{"formula": "cubic InCuIrZr", "sg": "F-43m, cubic", "xc": "rev-vdW-DF2", "volume [Å³/atom]": 17.2}
{"formula": "tetragonal SnTe2", "sg": "I4/mmm, tetragonal", "xc": "r2SCAN+rVV10", "volume [Å³/atom]": 31.5}
{"formula": "cubic RuSr2H6", "sg": "Fm-3m, cubic", "case": "(001)-plane biaxial strain: +1%", "xc": "LDA", "volume [Å³/atom]": 11.7, "measured": "unstrained RuSr2H6 (Fm-3m): volume = 12.19 Å³/atom (diffraction)"}
{"formula": "monoclinic ZnPb3STe2Se", "sg": "Pm, monoclinic", "case": "+1.2% [001] uniaxial strain", "xc": "PBEsol", "volume [Å³/atom]": 29.7}
{"formula": "monoclinic NbTaBi2O8", "sg": "C2, monoclinic", "xc": "SevenNet-0 (machine-learned potential)", "volume [Å³/atom]": 13.6}
{"formula": "cubic GaRhIrSc", "sg": "F-43m, cubic", "xc": "r²SCAN", "volume [Å³/atom]": 14.9}
{"formula": "orthorhombic MoNb2", "sg": "Cmcm, orthorhombic", "xc": "MACE-MPA-0 (machine-learned potential)", "volume [Å³/atom]": 17.2}
{"formula": "rhombohedral Sn2Pb2SeTe3", "sg": "R3m, rhombohedral", "case": "(0001)-plane biaxial strain: -0.5%", "xc": "PBEsol", "volume [Å³/atom]": 30.8}
{"formula": "trigonal AgPd2S3", "sg": "P-3m1, trigonal", "xc": "r2SCAN+SOC", "volume [Å³/atom]": 18.4}
{"formula": "trigonal MgCd2S2Te", "sg": "P3m1, trigonal", "xc": "r²SCAN", "volume [Å³/atom]": 27.6}
{"formula": "tetragonal AlReSi", "sg": "P4/nmm, tetragonal", "xc": "PET-OMAD-S (machine-learned potential)", "volume [Å³/atom]": 13.5}
{"formula": "rhombohedral NaSbSe2", "sg": "R-3m, rhombohedral", "case": "(11-20)-plane biaxial strain: -0.75%", "xc": "Hartree-Fock", "volume [Å³/atom]": 27.5}
{"formula": "monoclinic VTi", "sg": "P21/m, monoclinic", "xc": "PBEsol", "volume [Å³/atom]": 14.7}
{"formula": "In4GaAsSb4", "sg": "Imm2", "case": "at 4.5 GPa", "xc": "PBE0", "volume [Å³/atom]": 30.0}
{"formula": "Ta3Cu2", "sg": "I4/mmm", "xc": "r²SCAN", "volume [Å³/atom]": 15.6}
{"formula": "orthorhombic Ga3InPSb3", "sg": "Pmm2, orthorhombic", "xc": "AM05", "volume [Å³/atom]": 27.8}